First-principles data

formula, symmetry, case, theory, remark, volume per atom [Å3/atom], experiment
InGaAl2O6, Cm, -0.5% biaxial strain in the (001) plane, PET-MAD-S 1.6 (machine-learned potential), -, 10, -
In2O3, P-3m1, -, r²SCAN, -, 12, In2O3 (R-3c): volume 12.61 Å³/atom (diffraction)
IrNiGeSi, Pm, -, GGA-PBEsol, -, 14, -
Ag2NiSn, Pmmn, -, GGA-PBEsol, -, 16, -
tetragonal La2O2Te, I4/mmm, -1% (001) biaxial strain, GGA-PBE, -, 22, unstrained La2O2Te (I4/mmm): volume 22.13 Å³/atom (diffraction)
monoclinic W4S3Se4Te, Cm, -, GFN1-xTB (tight binding), doubtful: it relaxed to a cell whose proportions differ from the given one's by over 8%, 18, -
rhombohedral Fe2PBr, R-3m, at p = 9 GPa, revTPSS, -, 14, -
tetragonal copper zinc titanium sulfide (Cu2ZnTiS4), I-42m, -, r²SCAN, -, 19, -
orthorhombic barium titanium tin oxide (Ba2TiSnO6), Amm2, +1.6% [001] uniaxial strain, rigid-ion Morse (force field), doubtful, 14, -
monoclinic Ga3Sb2N, Cc, -, r²SCAN, -, 21, -
SiGe, Cm, -, GFN1-xTB (tight binding), -, 23, -
monoclinic In4SeS3, Pm, -, GGA-PBEsol, -, 24, -
monoclinic Co4Ge7Si, C2, -, GGA-PBE, -, 14, -
orthorhombic tantalum niobium nitride (TaNb3N4), Pmm2, -, PET-MAD-S 1.6 (machine-learned potential), doubtful: it relaxed to a cell whose proportions differ from the given one's by over 8%, 11, -
trigonal Ga4SeS3, P3m1, -, PET-OMat-S+D3(BJ) (machine-learned potential), -, 22, -
In4AsPSb2, Pm, +2% uniaxial strain along [100], PET-OMAD-S (machine-learned potential), -, 31, -
body-centered cubic Mo, -, -, GGA-PBE, -, 16, volume 15.58 Å³/atom (diffraction)
graphite (C), P63/mmc, -, rev-vdW-DF2, -, 9, volume 8.82 Å³/atom (diffraction)
trigonal copper cadmium tin oxide (Cu2CdSnO4), P-3m1, +1% (10-10) biaxial strain, GGA-PBEsol, -, 15, -
tetragonal vanadium tungsten chromium nitride (V2WCrN2), P4mm, -, GGA-PBE, -, 11, -
hexagonal lanthanum silver oxide (LaAgO2), P63/mmc, at p = 20 GPa, GGA-PBE, -, 17, -
orthorhombic chromium iridium silicide (CrIrSi), Pnma, -, GGA-PBE, -, 14, -
rhombohedral Cd2SSe, R3m, +0.5% (0001) biaxial strain, vdW-DF, -, 30, -
TaNbC, P-3m1, +1.5% biaxial strain in the (11-20) plane, LDA, -, 14, -